Crystal	Symmetry	Case	Theory	Theoretical smallest direct gap [eV]	experiment
cubic Cs2NiF6	Fm-3m	-	PBE	1.787	-
trigonal InGaAlP3	P3m1	-	HSE03	1.822	-
orthorhombic ordered Sn0.5Ge0.5N	Ima2	-	r2SCAN	1.769	-
alpha-quartz SiO2	-	(0001) face, 9.1-Å-thick slab	PBE	3.859	bulk SiO2 (P42/mnm): optical gap = 8.75 eV (single crystal, 290 K, optical absorption threshold)
rutile HfO2	P42/mnm	-	HSEsol	5.407	HfO2 (phase not stated): smallest direct gap = 5.9 eV
triclinic Sn3Se4S2	P-1	two-dimensional (2D) nanosheet, 1-layer slab	HSE06@PBE	2.076	-
tetragonal ordered Mg0.5Zn0.5O	P4/mmm	-	PBE+D3(BJ)	2.918	Mg0.5Zn0.5O (alloy, P63mc): band gap = 4.5 eV (film)
vacancy-ordered double perovskite Cs2SnCl6	-	(110) face, 14.6-Å-thick slab	vdW-DF-cx	2.567	bulk Cs2SnCl6 (Fm-3m): optical gap = 4.39 eV (powder, UV-vis absorption edge)
Li2HfO3	C2/c	-	HSE06@PBE	6.331	-
Sb4Se3S3	Pmn21	sheet, 1 layer	r²SCAN+D3(BJ)	1.398	Sb4Se3S3 (alloy, Pnma): band gap = 1.33 eV (nanostructure, optical absorption)
orthorhombic ZrGeO4	Cmmm	(100) face, 9.8-Å-thick slab	PBE	0.558	-
scotlandite (PbSO3)	-	(010) face, 8.0-Å-thick slab	HSE06@PBE	3.755	-
α-CdP2	-	(010) face, 11.0-Å-thick slab	HSE06@PBE	1.513	bulk CdP2 (P43212): band gap = 2.02 eV (single crystal, 293 K)
CaCl2	-	(111) thin film, about 8 Å thick, with fluorine in place of the outermost chlorine	PBEsol	5.007	-
Ga4AlAs5	Cm	(010) surface, 6.0 Å film	HSE06@PBE	1.316	Al0.2Ga0.8As (alloy, F-43m): band gap = 1.7 eV (film, host layers of quantum well solar cell)
orthorhombic Pb3S2Se	Immm	(010) face, 12.0-Å-thick slab	HSEsol	1.516	-
rhombohedral ordered AlP0.5As0.5	R3m	(11-20) face, 5.9-Å-thick slab	HSE06@PBE	1.054	-
tetragonal ordered Mg0.6Zn0.4O	I4/mmm	(110) face, 8.5-Å-thick slab	PBEsol	2.120	-
cubic K2PdCl6	Fm-3m	(111) face, 5.7-Å-thick slab	HSE06@PBE	2.743	-
rh-In2O3	-	(0001) face, 4.9-Å-thick slab	PBE+D3(BJ)	1.155	bulk In2O3 (Ia-3): band gap = 2.7 eV
ZrO2	-	(001) thin film, about 8 Å thick, with hafnium in place of the outermost zirconium	PBE	3.100	-
monoclinic Bi3SbTe6	Cm	two-dimensional (2D) nanosheet, 1-layer slab	LDA	1.098	-
rutile GeO2	P4_2/mnm	-	SCAN	1.772	band gap = 4.68 eV (rutile)
Al2O3	-	(0001) thin film, about 11 Å thick, with scandium in place of the outermost aluminum	PBEsol	2.070	-
Cd2ZnSeTe2	Imm2	(010) surface, 4.3 Å film	PBE	1.744	-
rhombohedral Pb2CGe	R3m	(11-20) face, 4.1-Å-thick slab	PBE	0.511	-
monoclinic Ga3P2As	Cm	(010) face, 5.8-Å-thick slab	PBE0@PBE	1.946	-
monoclinic Al2InGaTeSe3	Cm	two-dimensional (2D) nanosheet, 2 ML	PBE+D3(BJ)	1.561	-
rhombohedral In4AlP3As2	R3m	-	r2SCAN	0.702	-
monoclinic ordered GaTe0.25Se0.75	P2/m	two-dimensional (2D) nanosheet, 2 ML	HSEsol	1.987	-
ZnTe	-	-	PW91	1.333	band gap = 2.2 eV (approximate)
4H-SnS2	-	two-dimensional (2D) nanosheet, 3 ML	HSE06	2.442	bulk SnS2 (CdI2 type (C6), P-3m1): smallest direct gap = 2.88 eV (direct transition, optical absorption)